DFT results

formula & space group & system & theory & volume [Å³ per atom] & lab value \\
\hline
ordered Sc$_{0.5}$In$_{0.25}$Ga$_{0.25}$N & #38 & under uniaxial strain of -1.2% in the [100] direction & PET-OMat-S (machine-learned potential) & 14.2 & - \\
Cd2Hg3Te5 & R3m & - & PBE0+SOC & 35.0 & - \\
BaLi$_{2}$AgZn & #107 & - & r2SCAN meta-GGA & 25.2 & - \\
ordered Sn$_{0.4}$Ge$_{0.6}$ & #12 & - & GFN1-xTB (tight binding) & 27.1 & - \\
PbAg$_{2}$S$_{2}$ & #164 & - & DFT (PBEsol) & 21.3 & - \\
ScIrCu$_{6}$ & #225 & - & r2SCAN+SOC & 12.9 & - \\
hawleyite (CdS) & - & - & DFT (PBEsol) & 24.8 & volume 24.81 Å³/atom (diffraction) \\
ordered Mg$_{0.2}$Hg$_{0.8}$S$_{0.8}$Se$_{0.2}$ & #160 & (0001) in-plane biaxial strain of -0.8% & r2SCAN meta-GGA & 25.8 & - \\
GeSi3 & Fmm2 & - & r2SCAN meta-GGA & 21.9 & - \\
Mg2NiN2 & Fmmm & - & r2SCAN+rVV10 & 11.3 & - \\
VRu & #65 & - & HSE06 hybrid DFT & 13.2 & VRu (Pm-3m): volume 13.37 Å³/atom (diffraction) \\
V4AuSiC2 & P-6m2 & - & r2SCAN meta-GGA & 11.8 & - \\
Mo3Cu & Immm & - & DFT (PBEsol) & 14.5 & - \\
Zr$_{3}$RhPd$_{2}$Al$_{3}$ & #189 & - & r2SCAN meta-GGA & 17.5 & - \\
AlBNP & P3m1 & -2% uniaxial strain along [1-100] & r2SCAN meta-GGA & 11.3 & - \\
CsRbCaCl4 & I4mm & -1.2% biaxial strain in the (001) plane & PET-OMat-S (machine-learned potential) & 35.2 & - \\
Zr$_{3}$Ru$_{2}$NiGa$_{3}$ & #189 & - & BEEF-vdW & 16.8 & - \\
10H-ZnS & #186 & (0001) in-plane biaxial strain of -2.4% & SevenNet-l3i5 (machine-learned potential) & 19.6 & unstrained ZnS (10-layer polytype, P63mc): volume 19.76 Å³/atom (diffraction) \\
RbY$_{2}$InS$_{4}$ & #187 & - & optB88-vdW & 26.4 & - \\
ScTaO$_{4}$ & #141 & - & HSE06 hybrid DFT & 13.1 & - \\
Sc$_{6}$Bi$_{2}$PS$_{3}$ & #12 & - & DFT (PBEsol) & 20.1 & - \\
Rb$_{2}$NbCl$_{3}$F & #71 & - & MACE-MPA-0 (machine-learned potential) & 27.2 & - \\
ordered K$_{0.5}$Rb$_{1.5}$PtH$_{2}$ & #115 & - & DFT (PBEsol) & 25.3 & - \\
Sn$_{3}$PbGe$_{2}$Si$_{2}$ & #5 & - & r2SCAN meta-GGA & 28.4 & - \\